With r2SCAN, we obtain for intermetallic Hf2CuGa3 (Cm, no. 8) a V/N of 16 Å^3/atom.
Calculations on AuSc2NpO8 (gold scandium neptunium oxide) (C2/m, no. 12) with r2SCAN yield a number of 5d electrons per gold atom in filled states of 8.7, an Au 5d-band center vs. VBM (occupied states) of -3.60 eV, a number of 3d electrons per scandium atom in filled states of 1.1, a Sc 3d-band center vs. VBM (occupied states) of -2.90 eV, a number of 6d electrons per neptunium atom in filled states of 1.7 and a Np 6d-band center vs. VBM (occupied states) of -4.22 eV.
Calculations on Sr3Au4Zn7 (C2/m) with r2SCAN yield an unscreened plasma frequency of 4.14 eV, a √⟨v_F²⟩ of 5.91 ×10⁵ m/s, an interconnect figure of merit ρλ of 18.6 ×10⁻¹⁶ Ω m², a smallest intraband plasma frequency of 3.52 eV, a maximum plasma frequency of 5.13 eV and a resistivity × MFP along the best axis of 12.1 ×10⁻¹⁶ Ω m².
Experiment gives ReOF4 (C2/c) a volume of 14.83 Å³/atom (diffraction). Calculations on ReOF4 (C2/c) with r2SCAN+rVV10 yield a V/N of 14 Å^3/atom.
Calculations on Sr3US7 (strontium uranium sulfide) (Imm2, no. 44) with r2SCAN+rVV10 shifted to the HSE06 gap yield a calculated absorption onset relative to the band gap of 0.45 eV, a lowest photon energy with direct absorption coefficient α_dir ≥ 10 μm⁻¹ of 4.20 eV, a direct optical absorption coefficient α at λ = 589 nm of 0.00 per μm and an ideal solar cell efficiency for a 0.5 μm thick absorber with direct absorption only of 8.2 %.
Calculations on intermetallic HoNiGa2 (Cmcm, no. 63) with r2SCAN yield an imaginary part of the dielectric constant due to interband transitions at 0.5 eV of 44, an imaginary part of the dielectric constant due to interband transitions at 0.75 eV of 27, an imaginary part of the dielectric constant due to interband transitions at 1 eV of 21, an imaginary part of the dielectric constant due to interband transitions at 1.25 eV of 24, an imaginary part of the dielectric constant due to interband transitions at 1.5 eV of 27 and an imaginary part of the dielectric constant due to interband transitions at 2 eV of 22.
With r2SCAN+rVV10, we obtain for Cs2AlBS4 (Fddd) a m_e* of 0.83 m0.
Calculations on intermetallic Hf2Mn3Co (R-3m, no. 166) with r2SCAN yield a minimum Mn–Co interatomic distance of 2.50 angstrom and a minimum Hf–Mn interatomic distance of 2.92 angstrom.
With r2SCAN, we obtain for Au7Ga2 (P-62m) an imaginary part of the dielectric constant due to interband transitions at 0.5 eV of 121, an imaginary part of the dielectric constant due to interband transitions at 0.75 eV of 51, an imaginary part of the dielectric constant due to interband transitions at 1 eV of 38, an imaginary part of the dielectric constant due to interband transitions at 1.25 eV of 33, an imaginary part of the dielectric constant due to interband transitions at 1.5 eV of 27 and an imaginary part of the dielectric constant due to interband transitions at 2 eV of 17.
With r2SCAN, we obtain for AuRh2Te4 (gold rhodium telluride) (C2/m, no. 12) a λ at the reflectance dip of 720 nm and a minimum reflectance of the dip of 52 %.
Calculations on BiIn2Te4 (bismuth indium telluride) (I4/m, no. 87) with r2SCAN+rVV10 yield a conduction-band density-of-states effective mass of 0.65 m0, an electron effective density of states (Nc) at 300 K of 1.3e+19 per cm³, a spacing of the two lowest conduction bands in the spin channel of the CBM of 1.10 eV, a m_h of 0.61 m0, a valence band DOS mass of 3.2 m0 and a N_v at 300 K of 1.4e+20 per cm³.
Calculations on Sc2Pt2Ga3Ge (scandium platinum gallium germanide) (Cm, no. 8) with r2SCAN yield a D(E_F) of 0.24 per eV per atom.